First-principles data

Within PET-MAD-S 1.6 (machine-learned potential), AgCdGaSe3 (Cm) is found to have an atomic volume of 26 Å³ per atom.

BaSrAl4S4Se4 (C222) was studied in GGA-PBEsol, where its atomic volume equals 26 Å³ per atom.

Within r²SCAN, monoclinic Cd$_{2}$Zn$_{2}$STe$_{3}$ (Pm, no. 6) (remark: doubtful: two programs disagree under PBEsol) is found to have an atomic volume of 29 Å³ per atom.

Measurements on NaGaO2 (Pna21) find a volume of 13.12 Å³/atom (diffraction). rhombohedral sodium gallate (R3m, no. 160) was studied in r²SCAN, where its atomic volume equals 10 Å³ per atom.

When FeP4 (C2221) is measured, the volume is 14.13 Å³/atom (diffraction). orthorhombic iron tetraphosphide (C222$_{1}$, no. 20) was studied in SevenNet-0 (machine-learned potential), where its atomic volume equals 14 Å³ per atom.

Within GGA-PBEsol, tetragonal SnGeSi$_{6}$ (P-42m, no. 111) (+1.2% biaxial strain in the (001) plane) is found to have an atomic volume of 22 Å³ per atom.

Within PET-OMAD-S+D3(BJ) (machine-learned potential), tetragonal NaLiIn$_{2}$Te$_{4}$ (I-4, no. 82) is found to have an atomic volume of 33 Å³ per atom.

Experimentally, MgSiO3 (R-3) has a volume of 8.75 Å³/atom (diffraction). akimotoite (magnesium metasilicate) was studied in PBEsol+D3(BJ), where its atomic volume equals 9 Å³ per atom.

Experimentally, unstrained LuVO4 (I41/amd) has a volume of 12.80 Å³/atom (298 K, diffraction). Within SevenNet-0+D3(BJ) (machine-learned potential), zircon-type LuVO4 (I41/amd) (+1.6% biaxial strain in the (001) plane) is found to have an atomic volume of 13 Å³ per atom.

orthorhombic LaCu$_{2}$Hg$_{2}$ (Fmmm, no. 69) was studied in PET-OMat-S (machine-learned potential), where its atomic volume equals 22 Å³ per atom.

Within SevenNet-0 (machine-learned potential), monoclinic LaAuSe$_{2}$ (C2/m, no. 12) (-1% biaxial strain in the (001) plane) is found to have an atomic volume of 31 Å³ per atom.

In experiments on unstrained SnS (Pnma), the volume is 24.31 Å³/atom (diffraction). orthorhombic tin monosulfide (Pnma, no. 62) (+1.2% uniaxial strain along [001]) was studied in r²SCAN (remark: doubtful: it relaxed to a cell whose proportions differ from the given one's by over 8%), where its atomic volume equals 26 Å³ per atom.

orthorhombic CsBrF$_{2}$ (Pnnm, no. 58) was studied in r²SCAN, where its atomic volume equals 28 Å³ per atom.

orthorhombic MgTiAu$_{4}$ (Cmmm, no. 65) was studied in r²SCAN, where its atomic volume equals 17 Å³ per atom.

Mg2Y2LuIn (P-3m1) (+1.5% biaxial strain in the (0001) plane) was studied in GGA-PBEsol, where its atomic volume equals 26 Å³ per atom.

Within HSE06, SrIn2I4 (C2/m) (at 4 GPa) is found to have an atomic volume of 35 Å³ per atom.

In the lab, unstrained TiGe2 (Fddd) shows a volume of 15.97 Å³/atom (diffraction). C54 TiGe2 (Fddd) (+1% biaxial strain in the (001) plane) was studied in PET-MAD-S 1.6 (machine-learned potential), where its atomic volume equals 16 Å³ per atom.

Within GGA-PBEsol, monoclinic gold(III) phosphate (C2/c, no. 15) is found to have an atomic volume of 14 Å³ per atom.

Experiment gives CuF2 (P21/c) a volume of 11.57 Å³/atom (diffraction). Within r²SCAN+rVV10, orthorhombic copper(II) fluoride (Cmce, no. 64) is found to have an atomic volume of 11 Å³ per atom.

Pd4Ni (I4/mmm) (-1% uniaxial strain along [110]) was studied in HSE06, where its atomic volume equals 14 Å³ per atom.

tetragonal BaYZn (P4/mmm, no. 123) was studied in r²SCAN+SOC, where its atomic volume equals 33 Å³ per atom.

orthorhombic SrCa$_{2}$Ga$_{4}$ (Immm, no. 71) (+2.4% biaxial strain in the (001) plane) was studied in GGA-PBEsol, where its atomic volume equals 26 Å³ per atom.

Within MACE-MPA-0+D3(BJ) (machine-learned potential), SrAl2SnO6 (R-3) is found to have an atomic volume of 14 Å³ per atom.

Within HSE06, tetragonal CaY$_{2}$Au$_{3}$ (P4/mmm, no. 123) is found to have an atomic volume of 24 Å³ per atom.

monoclinic Na$_{2}$AcYTe$_{2}$S$_{2}$ (P2/m, no. 10) was studied in PET-OMat-S (machine-learned potential), where its atomic volume equals 31 Å³ per atom.

Within HSE06, orthorhombic YGe$_{3}$ (Cmcm, no. 63) (+2% uniaxial strain along [010]) is found to have an atomic volume of 21 Å³ per atom.

1T-zirconium ditelluride was studied in LDA, where its atomic volume equals 28 Å³ per atom.

orthorhombic Mg$_{3}$Rh$_{2}$Ir (Cmmm, no. 65) was studied in r²SCAN, where its atomic volume equals 15 Å³ per atom.

Within GGA-PBEsol, orthorhombic RuMoCN (Amm2, no. 38) is found to have an atomic volume of 10 Å³ per atom.

Within r²SCAN, monoclinic AlB$_{3}$Sb$_{2}$As$_{2}$ (Cm, no. 8) is found to have an atomic volume of 18 Å³ per atom.

hexagonal Y$_{3}$IrZn$_{2}$Al$_{3}$ (P-62m, no. 189) was studied in GGA-PBEsol, where its atomic volume equals 19 Å³ per atom.

monoclinic Pb$_{5}$SnS$_{6}$ (C2/m, no. 12) was studied in HSE06, where its atomic volume equals 26 Å³ per atom.